Computed values

PBE run on 4H-SiC (#186), under biaxial strain of -1.5% in the (0001) plane finished: atomic volume = 10.2 Å3/atom [observed: unstrained SiC (R3m): volume 10.35 Å³/atom (diffraction)]
MACE-MPA-0 (machine-learned potential) run on trigonal IrRhCo8 (#156), under biaxial strain of -0.75% in the (0001) plane finished: strain energy = 2.079 meV per atom, avg. in-plane stress (+ = tension) = -3.811 GPa
HSE06+D3(BJ) run on Sb2Te3, atomically thin sheet finished: calculated band gap = 1.15 eV
r²SCAN run on Sn2TiS6, sheet finished: calculated band gap = 0.82 eV
MACE-MPA-0 (machine-learned potential) run on tetragonal YTiGe (#129) finished: atomic volume = 20.9 Å3/atom [observed: volume 20.85 Å³/atom (diffraction)]
HSE06@PBE run on CsAu3Se2 (P-3m1) finished: calculated band gap = 2.83 eV
PBEsol run on AgCu4NiSn2 (R3m), at 8 GPa finished: atomic volume = 13.6 Å3/atom
PBEsol run on InGaO3 II, at a pressure of 1.5 GPa finished: effective mass of electrons = 0.19 m_e
LDA run on monoclinic ordered Sc0.75In0.25N (#12), (001) biaxial strain, ε∥ = -3%, ε⊥ = 0 finished: effective mass of electrons = 0.43 m_e
WC run on orthorhombic Ru3Ir (#25) (remark: doubtful: it includes the strain energy of another functional's geometry) finished: enthalpy of formation = -0.05 eV/atom
PBEsol run on rhombohedral KO3Br (#160) (remark: without LO-TO splitting) finished: highest optical phonon frequency at Γ = 769 cm^-1
MACE-MPA-0 (machine-learned potential) run on tetragonal ordered CdSe0.25Te0.75 (#115) finished: atomic volume = 35.1 Å3/atom